Simulation summary

| compound | space group | theory | remark | theoretical bandgap energy [eV] | measured |
|---|---|---|---|---|---|
| Cs3H2(SH) | Pmm2, No. 25 | hybrid DFT (HSE06) | - | 3.77 | - |
| dolomite-type SrSn(BO3)2 | - | hybrid DFT (HSE06) | - | 5.85 | - |
| NbIrB | Pnma, No. 62 | DFT (PBE) | - | 0.00 | - |
| SrAlSiH | P-3m1, No. 164 | HSE06+D3 | - | 0.60 | SrAlSiH (P3m1): optical gap 0.63 eV (at an unstated temperature, by optical absorption) |
| Li2ScRhSi2 | P-1, No. 2 | DFT (r2SCAN) | - | 0.00 | - |
| SmMgCuAs2 | P3m1, No. 156 | hybrid DFT (HSE06) | 4f levels left out | 0.09 | - |
| TaMoSe3Cl | P3m1, No. 156 | r2SCAN+D4 | - | 0.71 | - |
| ZrTiTlC | P-3m1 | DFT (r2SCAN) | - | 0.00 | - |